DFT results

Calculations on the (001) surface of Ag4SiO4 (P42/n) (4.6 Å film) with HSE12s yield an electron affinity of 4.98 eV.
With HLE16, we obtain for In2SbBi(110) surface (I-42d, #122) (9.4 Å film) an electron affinity of 4.68 eV.
Calculations on a (010) film of AgInTiS3 (about 8 Å thick (on the ordered crystal's own axes), with Tl for the outermost In) with DFT-r2SCAN yield an electron affinity of 4.14 eV.
With AM05, we obtain for In4GaAs4Sb(010) surface (Imm2, #44) (8.6 Å film) an electron affinity of 3.79 eV.
With DFT-HSE06, we obtain for Ga2Al3PAs4(11-20) surface (R3m, #160) (4.0 Å film) an electron affinity of 3.48 eV.
Calculations on the (11-20) surface of LiBeAs (P63mc) (7.7 Å film) with DFT-PBEsol yield an electron affinity of 3.14 eV.
Calculations on Rh2O3(II)-type Ga2O3(100) surface (11.0 Å film) with DFT-r2SCAN yield an electron affinity of 3.85 eV. In the lab, Ga2O3 (C2/m) shows an electron affinity of 4 eV (single crystal, (100) face, photoemission spectroscopy).
Calculations on the (11-20) surface of LiMgH3 (R-3) (9.9 Å film) with DFT-PBEsol yield an electron affinity of 2.15 eV.
With HISS, we obtain for Na3SbCo2O6(010) surface (C2/m, #12) (13.6 Å film) an electron affinity of 1.54 eV.
Calculations on a (11-20) film of SrGeF (about 8 Å thick (on the ordered crystal's own axes)) with BLYP yield an electron affinity of 2.26 eV.
With rev-vdW-DF2, we obtain for a nanosheet of Sb2SeTe2 (P-1, #2) (1 layer) an electron affinity of 4.64 eV.
Calculations on a nanosheet of SiAsS (P-1, #2) (4 layers) with HSE03 (remark: doubtful: the cell may not be fully relaxed) yield an electron affinity of 3.75 eV.
Calculations on the (010) surface of Cu2HfS3 (P21/m) (5.5 Å film) with DFT-r2SCAN yield an electron affinity of 4.85 eV.
With DFT-HSE06, we obtain for YWN3(010) surface (Ama2, #40) (7.2 Å film) an electron affinity of 2.50 eV.
Calculations on a (010) slab of Mn2Ag2AlS6 (about 10 Å thick (on the ordered crystal's own axes), with Se for the outermost S) with DFT-PBEsol yield an electron affinity of 5.33 eV.
Calculations on the (010) surface of VTaO4 (P21/c) (4.7 Å film) with DFT-HSE06 yield an electron affinity of 4.07 eV.
With vdW-DF2, we obtain for RbNaHg2Br6(11-20) surface (R-3, #148) (7.1 Å film) (remark: doubtful: the cells may differ in a second way, such as a distortion that only some of them made, so their differences needn't come from the stated change) an electron affinity of 4.52 eV.
Calculations on Mg2CdHgSe4(11-20) surface (P3m1, #156) (10.7 Å film) with DFT (LDA) yield an electron affinity of 4.61 eV.
With DFT-HSE06, we obtain for LiBaP(11-20) surface (P-6m2, #187) (8.7 Å film) an electron affinity of 1.77 eV.
Calculations on AgAsO3(110) surface (C2/m, #12) (16.3 Å film) with DFT-HSE06 yield an electron affinity of 4.93 eV.
With DFT-HSE06, we obtain for a (100) film of K2NaNbSe4 (about 12 Å thick (on the ordered crystal's own axes), with Te for the outermost Se) an electron affinity of 4.01 eV.
With optB86b-vdW, we obtain for Te at the Se position in a sheet of Th2S2SeH2 (1 in 4) an electron affinity of 4.51 eV.
With DFT (LDA), we obtain for LiCaAs(001) surface (Pnma, #62) (7.8 Å film) an electron affinity of 2.20 eV.
Calculations on a sheet of LiSnBr3 with DFT-r2SCAN yield an electron affinity of 3.48 eV.
With DFT (LDA), we obtain for the (110) surface of SnGe2Se2Te (Cmc21) (11.4 Å film) an electron affinity of 3.94 eV.
With HSEsol, we obtain for a nanosheet of Sn2HfSiO6 (R3, #146) (2 layers) (remark: doubtful) an electron affinity of 2.18 eV.
With HSE06+D3, we obtain for a sheet of HfP2O6F2 (P-3m1) (2 layers) an electron affinity of 2.46 eV.
With HISS+SOC, we obtain for BeZnSn2As4(100) surface (I-4, #82) (8.6 Å film) an electron affinity of 3.87 eV.
With TASK, we obtain for Tl2SeI4(101) surface (I4/mmm, #139) (11.7 Å film) an electron affinity of 3.47 eV.
With r2SCAN+rVV10, we obtain for scheelite-type LuVO4(101) surface (9.0 Å film) an electron affinity of 3.14 eV.
Calculations on the (11-20) surface of HgGa4P4Se (R3m) (7.8 Å film) with TM yield an electron affinity of 4.03 eV.
Calculations on the (010) surface of SrSnS2 (P21/m) (4.1 Å film) with HSE12s yield an electron affinity of 2.32 eV.